NiCo2Fe (I-4m2)
functional: LDA
V/N: 10.2 Å³/atom

MgCdO2 (P4/mmm)
functional: MACE-MPA-0 (machine-learned potential)
V/N: 12.0 Å³/atom

KBe2BO3F2 (R32)
functional: r²SCAN
V/N: 11.6 Å³/atom
experimental value: volume = 11.78 Å³/atom (diffraction)

double perovskite UMgBa2O6, +3% biaxial strain in the (111) plane
functional: PET-OMat-S+D3(BJ) (machine-learned potential)
V/N: 15.5 Å³/atom